DFT results

Compound; Symmetry; Functional; Remark; Bulk modulus K [GPa]; measured
Nb2W7; P-3m1; PET-OMat-S (machine-learned potential); -; 267; -
orthorhombic Sr₂Ag₂SeTeF₂; Cmm2, no. 35; SevenNet-0 (machine-learned potential); -; 47; -
orthorhombic cobalt nickel silicide CoNi₅Si₃; Amm2, no. 38; MACE-MPA-0 (machine-learned potential); -; 194; -
cubic cadmium oxide (CdO); Fm-3m, no. 225; DFT-LDA; -; 165; bulk modulus = 150 GPa (powder, high-pressure X-ray diffraction)
rhombohedral potassium hydroxide (KOH); R3m, no. 160; SevenNet-l3i5 (machine-learned potential); doubtful: the cell is unstable against strain in DFT; 17; -
hexagonal Pd2Ge; P-62m; PET-MAD-S 1.6 (machine-learned potential); -; 156; -
orthorhombic yttrium scandium gallium nitride YSc₂GaN₄; Pmmm, no. 47; GGA-PBEsol; -; 198; -
orthorhombic MgHf₃Ir₂NiIn₂; Amm2, no. 38; GGA-PBEsol; -; 150; -
tetragonal barium lutetium palladium oxide BaLu₂PdO₅; P4/mbm, no. 127; SevenNet-0 (machine-learned potential); -; 150; -
monoclinic calcium chromium tantalum oxide Ca₂CrTaO₆; C2/m, no. 12; MACE-MPA-0+D3(BJ) (machine-learned potential); -; 176; -
rhombohedral tantalum ditelluride (TaTe₂); R-3m, no. 166; optB88-vdW; -; 32; -
ZnHg4SeTe4; Imm2; Stillinger-Weber (force field); -; 46; -